Calculated properties

- TaO(AsO$_{4}$) (P2$_{1}$/c, monoclinic): evGW0 calculated energy band gap 6.38 eV
- Na$_{4}$CuAgSb$_{2}$ (C2/m, monoclinic): HSE06 calculated energy band gap 0.99 eV
- Sr$_{4}$Bi$_{2}$O (I4mm, tetragonal): HSE06 calculated energy band gap 1.43 eV
- Na$_{2}$O$_{2}$ (P6/m, hexagonal): HSE06 calculated energy band gap 2.88 eV
- LiMgH$_{3}$ (R3c, rhombohedral): HSE06 calculated energy band gap 5.15 eV
- Li$_{4}$(BH$_{4}$)Cl$_{3}$ (Cmc2$_{1}$, orthorhombic): HSE06 calculated energy band gap 7.68 eV
- Na$_{2}$SrSnS$_{4}$ (Fmm2, orthorhombic): DD-r2SCANH with spin-orbit coupling calculated energy band gap 4.07 eV [experiment: Na2SrSnS4 (trigonal, R3c): band gap = 3.12 eV]
- Mg$_{2}$P$_{2}$Se$_{6}$ (P$\bar{3}$1m, trigonal): HSE06 calculated energy band gap 2.78 eV
- SrCa2(O2)3 (C2): HSE06 calculated energy band gap 5.24 eV
- MgI$_{2}$·2H$_{2}$O (C2/m, monoclinic): rev-vdW-DF2 calculated energy band gap 3.65 eV
- BaPtCl6 (R-3m): HSE06 calculated energy band gap 2.74 eV
- delafossite SmCuO$_{2}$: HSE06 (remark: 4f levels left out) calculated energy band gap 3.85 eV
- CsLi$_{2}$BN$_{2}$ (I4/mmm, tetragonal): PBEsol calculated energy band gap 2.62 eV
- Cu$_{2}$MgGeSe$_{4}$ (Pmn2$_{1}$, orthorhombic): HSE06 calculated energy band gap 1.37 eV
- Mg$_{3}$In (I4/mmm, tetragonal): PBEsol calculated energy band gap 0.00 eV [experiment: Mg3In (AuCu3 type, Pm-3m): band gap = 0 eV (a metal, no gap)]
- CaAu$_{2}$ (Fd$\bar{3}$m, cubic): r2SCAN calculated energy band gap 0.00 eV
- MoIn$_{5}$Se$_{2}$ (P$\bar{3}$m1, trigonal): r2SCAN+rVV10 calculated energy band gap 0.00 eV
- LiVO$_{3}$ (R3c, rhombohedral): HSE06 calculated energy band gap 3.78 eV [experiment: LiVO3 (C2/c): band gap = 3.1 eV (powder, 295 K, diffuse reflectance)]
- BaGa$_{2}$PH$_{2}$ (Cm, monoclinic): G0W0 with spin-orbit coupling calculated energy band gap 1.76 eV
- AlPS4 (I222): r2SCAN+rVV10 calculated energy band gap 2.75 eV
- ScTiCN (R3m): r2SCAN calculated energy band gap 0.00 eV
- ThBe$_{2}$Ge$_{2}$ (I4/mmm, tetragonal): r2SCAN calculated energy band gap 0.00 eV
- CrCl$_{2}$ (Pnnm, orthorhombic): HSE06 calculated energy band gap 3.50 eV
- LaBi$_{2}$O$_{4}$I (P4/mmm, tetragonal): G0W0 with spin-orbit coupling calculated energy band gap 2.03 eV